Simulation summary

(Na, Al) co-doped layered hexagonal ZnO with 8.33% Na and 8.33% Al on the cation sites, layers held flat, stress-free, one quasi-random Zn40Na4Al4O48 cell
functional: PBEsol
remark: not checked against measurements
a lattice parameter: 3.440 Å
cell parameter c: 4.404 Å

anatase TiO2 co-doped with 1 Zn and 2 Sb on Ti sites per 16 formula units, lowest arrangement found, stress-free, space group C2, the ideal anatase cell's axes a ≤ b
functional: r²SCAN+rVV10
remark: not checked against measurements
unit cell parameter a: 3.798 Å
unit-cell edge length b: 3.798 Å
unit-cell edge length c: 9.643 Å
V/Z: 34.78 Å3

(Be, Ti) co-doped layered hexagonal AlN with 16.7% Be and 16.7% Ti on the cation sites, layers held flat, stress-free, one quasi-random Al32Be8Ti8N48 cell
functional: r²SCAN+rVV10
remark: not checked against measurements
a lattice parameter: 3.260 Å
cell parameter c: 4.206 Å

C-doped SrZrO3 perovskite (1 C replacing Zr per 8 f.u.), stress-free, space group P1, pseudocubic axes a ≤ b ≤ c
functional: LDA
remark: not checked against measurements
unit cell parameter a: 4.040 Å
unit-cell edge length b: 4.041 Å
unit-cell edge length c: 4.062 Å
V/Z: 66.28 Å3
mean metal–anion–metal bridging angle between octahedra: 152.5 °
maximum absolute deviation of the lattice angles α, β, γ from 90°: 1.3 °

Sr/Ge co-doped zinc-blende AlN (12.5% Sr and 12.5% Ge, as fractions of cation sites), stress-free, one quasi-random Al36Sr6Ge6N48 cell
functional: r²SCAN
remark: not checked against measurements
a lattice parameter: 4.519 Å

Pca2₁ HfO2 with La on 3.12% and P on 3.12% of the cation sites, stress-free, one quasi-random Hf30LaPO64 cell
functional: r²SCAN+rVV10
remark: not checked against measurements
a lattice parameter: 5.252 Å
cell parameter b: 5.034 Å
cell parameter c: 5.082 Å

polar o-ZrO2 co-doped with cation-site V (3.12%) and anion-site N (1.56%), stress-free, one quasi-random Zr31VO63N cell
functional: r²SCAN
remark: not checked against measurements
a lattice parameter: 5.297 Å
cell parameter b: 5.064 Å
cell parameter c: 5.093 Å

Pca2₁ HfO2 with Y on 3.12% and P on 3.12% of the cation sites, stress-free, one quasi-random Hf30YPO64 cell
functional: HSE06
remark: not checked against measurements
a lattice parameter: 5.263 Å
cell parameter b: 5.043 Å
cell parameter c: 5.083 Å

polar orthorhombic HfO2 (space group Pca2_1) with compensating V_O on 3.12% of O sites and La on 12.5% of cation sites, the dopants filling adjacent cation planes normal to the b axis in turn, stress-free, Hf28La4O62 cell
functional: PBEsol
remark: not checked against measurements
a lattice parameter: 5.265 Å
cell parameter b: 5.105 Å
cell parameter c: 5.119 Å

layered hexagonal AlN held planar, containing substitutional oxygen on 6.25% of anion sites compensated by vacancies on 2.08% of cation sites, clamped to the wurtzite phase's (0001) plane at -1% biaxial strain, Al47N45O3 cell
functional: r²SCAN
remark: not checked against measurements
a lattice parameter: 3.077 Å
cell parameter c: 4.453 Å

wurtzite ZnS with Cd on 16.7% of the cation sites, stress-free, one quasi-random Zn40Cd8S48 cell
functional: HSE06
remark: not checked against measurements
a lattice parameter: 3.889 Å
cell parameter c: 6.358 Å

cubic rocksalt (B1) Al0.75Sc0.25N with zinc and zirconium substituting 4.17% and 4.17% of the cations, respectively, stress-free, one quasi-random Al32Sc12Zr2Zn2N48 cell
functional: PBEsol
remark: not checked against measurements
a lattice parameter: 4.211 Å

wurtzite GaN with 25% Zn and 25% Ge on the cation sublattice, stress-free, one quasi-random Ga24Zn12Ge12N48 cell
functional: HSE06
remark: not checked against measurements
a lattice parameter: 3.192 Å
cell parameter c: 5.188 Å

(Li, Al) co-doped layered hexagonal ZnO with 25% Li and 25% Al on the cation sites, layers held flat, stress-free, one quasi-random Zn24Li12Al12O48 cell
functional: r²SCAN+rVV10
remark: not checked against measurements
a lattice parameter: 3.377 Å
cell parameter c: 4.200 Å

Sn5Cu6 (C2/c), η′-phase structure, axes b < c < a, β = 98°
functional: PBEsol
unit-cell parameter a: 10.933 Å
cell parameter along the b axis: 7.248 Å
cell parameter along the c axis: 9.746 Å
β: 98.52 °
lab value: a = 11.022, b = 7.282, c = 9.827 Å (on the paper's own axes)

perovskite BaTiO3 with 1 Mg and 2 Nb both substituting for Ti per 8 formula units, lowest arrangement found, stress-free, space group Cm, pseudocubic axes a ≤ b ≤ c
functional: LDA
remark: not checked against measurements
unit cell parameter a: 3.980 Å
unit-cell edge length b: 3.980 Å
unit-cell edge length c: 3.985 Å
V/Z: 63.13 Å3
mean metal–anion–metal bridging angle between octahedra: 175.6 °
maximum absolute deviation of the lattice angles α, β, γ from 90°: 0.1 °